Calculated properties

## Sn3InO (space group Pm-3m), +1% biaxial strain in the (001) plane
PBEsol results
volume: 22.8 Å³/atom

## Sc3In2N5 (space group Immm)
LDA results
volume: 11.4 Å³/atom

## tetragonal LaVO4 (space group I41/amd)
r2SCAN results
volume: 15.2 Å³/atom
observed: LaVO4 (P21/c): volume = 13.91 Å³/atom (diffraction)

## Ga3AlN4 (space group I-42m), [001] axis strained uniaxially by -3%
r2SCAN results
volume: 11.1 Å³/atom

## Zr4Ta4SiGe3 (space group Amm2)
r2SCAN results
volume: 18.5 Å³/atom

## MoSe3 (space group Imma)
PET-MAD-S 1.6 (machine-learned potential) results
volume: 23.1 Å³/atom

## Ca3GaO (space group Pm-3m), (001)-plane biaxial strain: +0.8%
LDA results
remark: doubtful: the k-mesh, or the interpolation on it, may be too coarse
volume: 20.5 Å³/atom

## CaO, (111)-plane biaxial strain: -3%
MS0 results
volume: 13.5 Å³/atom
observed: unstrained CaO (Fm-3m): volume = 13.97 Å³/atom (293 K, diffraction)

## KGe2H3O5 (space group P1)
AM05 results
volume: 14.8 Å³/atom

## InGa3Sb2As2 (space group R3m)
PBEsol results
volume: 27.0 Å³/atom

## LaNi2P2 (space group I4/mmm), at 6 GPa
r2SCAN results
volume: 14.8 Å³/atom
observed: LaNi2P2 (I4/mmm) at ambient pressure: volume = 15.47 Å³/atom (diffraction)

## SiGe (space group Pmma)
r2SCAN results
volume: 21.3 Å³/atom

## Cd2Zn3S3Se2 (space group R3m)
r2SCAN results
volume: 23.0 Å³/atom

## MgO, [001] axis strained uniaxially by +1%
PET-OMAD-S (machine-learned potential) results
volume: 9.4 Å³/atom
observed: unstrained MgO (Fm-3m): volume = 9.35 Å³/atom (300 K, diffraction)

## Mg4Te3Se (space group Pmm2)
PET-OMAD-S (machine-learned potential) results
volume: 31.4 Å³/atom

## HfCuSiP (space group P4/nmm)
PBEsol results
volume: 14.6 Å³/atom